Simulation summary

Within SCAN, the (111) facet of diamond cubic silicon (15.7 Å film, hydrogen-capped) is found to have an EA of 3.8 eV. Within DFT (LDA), a two-dimensional (2D) nanosheet of Sn<sub>2</sub>S<sub>2</sub>SeTe (Cm) (2 layers) is found to have a density of electronic states g(E) within roughly 0.2 eV on either side of the Fermi level of 0.195 states/eV per atom. Within r2SCAN+rVV10, CoAl2 (P-3m1) is found to have a density of electronic states g(E) within roughly 0.4 eV on either side of the Fermi level of 0.482 states/eV per atom, a spin polarization around the Fermi energy of -28.18 % and a highest spin moment of any atom of 1.026 Bohr magnetons. The (11-20) facet of PbSbAsO<sub>6</sub> (P312) (5.2 Å film) was studied in DFT-PBE, where its IP equals 6.7 eV. The (100) facet of α-cadmium sulfate (Pmn2<sub>1</sub>) (9.8 Å film) was studied in r2SCAN+D3(BJ), where its E<sub>surf</sub> equals 0.6 J m⁻². Within DFT (LDA), the (11-20) surface of InAlPAs (R3m) (10.1 Å film) is found to have a calculated direct band gap of 1.192 eV. The (010) facet of TiVSi<sub>4</sub> (Amm2) (6.9 Å film) was studied in DFT-PBEsol, where its electron work function equals 4.6 eV. Within Stillinger-Weber (force field), Hg<sub>4</sub>Te<sub>3</sub>Se (P-43m) is found to have a transverse sound velocity v<sub>t</sub> of the polycrystalline aggregate of 1.368 km s⁻¹ and a Debye temperature from elastic wave velocities of 143.8 K. Within DFT-PBEsol, the neutral Sn vacancy (site 2 of 2) in SnSSe (R3m) (24-atom cell, from the pure elements) is found to have a ΔE<sub>f</sub> of 5.2 eV. Within rVV10, a neutral In vacancy in InAl3O6 (R3) (40-atom cell) is found to have a total spin magnetic moment of the cell of 2.999 Bohr magnetons and a highest spin moment of any atom of 0.427 Bohr magnetons. Within DFT (r2SCAN), Cu<sub>4</sub>SnP<sub>10</sub> (R3m) is found to have an a of 7.274 Å and a unit-cell parameter c of 17.76 Å. Within PET-OMat-S (machine-learned potential), the neutral Li vacancy in CsLiBr<sub>2</sub> (P4/nmm) (32-atom cell, from the pure elements) is found to have a ΔE<sub>f</sub> of 2.9 eV. A S dopant on a Cl site in BaPCl (Cc) (under -3% of biaxial strain in the (001) plane (on the ordered crystal's own axes), 12.5% S) was studied in HSE06@PBE, where its calculated largest energy gap near the Fermi level equals 0.769 eV, its calculated HOMO-LUMO gap equals 0.769 eV and its highest spin moment of any atom equals 0.104 Bohr magnetons. Within HSE06+D3(BJ), a Cl dopant on a Se site in Mg<sub>4</sub>TeSe<sub>3</sub> (P-43m) (1 in 12) is found to have a calculated largest energy gap near the Fermi level of 2.216 eV, a calculated HOMO-LUMO gap of 0.000 eV and a highest spin moment of any atom of 0.014 Bohr magnetons. Measurements on GaTe0.5Se0.5 (alloy, monoclinic, C2/m) find a band gap of 1.8 eV (nanostructure, photoluminescence). Within PBE+D3(BJ), Ga<sub>2</sub>TeSe (P-3m1) is found to have a calculated direct band gap of 0.381 eV. BaLi<sub>2</sub>GeSe<sub>4</sub> (I-42m) was studied in MACE-MPA-0 (machine-learned potential), where its formation enthalpy equals -1.2 eV/atom. Within HSEsol, the neutral Te vacancy (next to 1 Bi and 2 Sb) in a sheet of BiSbTe<sub>3</sub> (20-atom cell) (remark: doubtful) is found to have an EA of 4.4 eV. Within HSE06@PBE, the (100) surface of GeSiO4 (P-421m) (6.5 Å film) is found to have a calculated direct band gap of 4.911 eV. SrPbTi2O6 (I-42m) was studied in RPBE (remark: doubtful), where its conduction-band effective mass equals 0.64 m₀. The (001) surface of LaTaO4 (C2/m) (14.2 Å film) was studied in DFT-PBEsol, where its E<sub>surf</sub> equals 0.9 J m⁻². The (100) facet of WGeSi (I4mm) (4.9 Å film) was studied in DFT-PBEsol, where its electron work function equals 4.9 eV. Within WC, the (100) surface of ScVSi2 (Pmn21) (7.2 Å film) (remark: doubtful: it includes the strain energy of another functional's geometry) is found to have an E<sub>surf</sub> of 1.9 J m⁻². TaNbAs<sub>4</sub> (Cm) was studied in DFT-PBEsol, where its formation enthalpy equals -0.6 eV/atom. An In dopant on an Al site in copper aluminum diselenide (CuAlSe<sub>2</sub>) (Amm2) (1 in 9) was studied in rev-vdW-DF2, where its a equals 3.551 Å, its length of lattice vector b equals 3.537 Å, its unit-cell parameter c equals 13.14 Å, its average distance from the dopant site to its 5 nearest neighbors equals 2.792 Å and its relative change in mean atomic volume equals 1.520 %.